Computed values

Ba2MnCdO4 (P4/mmm, #123), -1.2% biaxial strain in the (001) plane / PBEsol (remark: doubtful) / E_strain 3.080 meV atom⁻¹
NiSi (Pmmn), -0.75% biaxial strain in the (001) plane / PBE / cell length a 3.009 angstrom / b-axis length 3.246 angstrom / c-axis lattice parameter 4.741 angstrom / ρ 6.223 g/cm^3 / average nearest-neighbour interatomic distance 2.365 angstrom / minimum distance from Ni to its nearest neighbors 2.365 angstrom; vs experiment: NiSi (Pmmn): a = 3.021 Å (synchrotron powder XRD, on the paper's own axes); unstrained NiSi (Pnma): density 5.99 g/cm³
SrTiO3 (Pm-3m, #221), at 20 GPa / rigid-ion Morse (force field) / lowest optical-branch frequency at the BZ center (negative for an imaginary mode) 207.4 cm⁻¹
In3TeSeS (Cm), at 4.5 GPa / r2SCAN+D3(BJ) / cell length a 19.66 angstrom / b-axis length 3.954 angstrom / c-axis lattice parameter 9.340 angstrom / ρ 5.909 g/cm^3 / average nearest-neighbour interatomic distance 2.588 angstrom / minimum distance from In to its nearest neighbors 2.487 angstrom
alpha-LiAlO2 (R-3m, #166), +2.4% biaxial strain in the (0001) plane / GW (G0W0 from PBEsol) / calculated bandgap energy 8.49 eV
LuGa2AlO6 (R3, #146) / r2SCAN / V/N 10.1 Å^3/atom
CdB2HfO6 (R-3, #148), at 4.5 GPa / PBE / calculated direct band gap 4.826 eV
TaN (P63/mmc, #194) / r2SCAN+rVV10 / average DOS within approximately ±0.2 eV of the Fermi level 0.146 states/eV per atom
KTlI2 (P-3m1, #164) / PET-MAD-S 1.6 (machine-learned potential) (remark: without LO-TO splitting) / highest Γ-point phonon frequency 118 cm⁻¹
CoPdGe (P4/nmm, #129) / PBEsol / average DOS within approximately ±0.2 eV of the Fermi level 0.980 states/eV per atom / spin polarization ratio near the Fermi energy -51.77 % / maximum local spin moment 0.440 Bohr magnetons
LaPtZnGa (R3m, #160) / PBE / enthalpy of formation -0.72 eV per atom
ZnSiO3 (C2/m, #12), +3% uniaxial strain along [010], other dimensions held / PBE / average electron effective mass 0.30 m0
CuSnO2, two-dimensional crystal, +2.25% biaxial strain in its plane / PBEsol / lowest optical-branch frequency at the BZ center (negative for an imaginary mode) 149.2 cm⁻¹
beta-Li2SO4, -1% uniaxial strain along [010] / RPBE / E_strain 0.197 meV atom⁻¹ / uniaxial stress σ (positive in tension) -0.500 GPa
TiScO3 (R3c, #161) / LDA / enthalpy of formation -3.60 eV per atom
Hf2TiS3Se3 (Cm) / GLLB-SC / calculated direct band gap 0.834 eV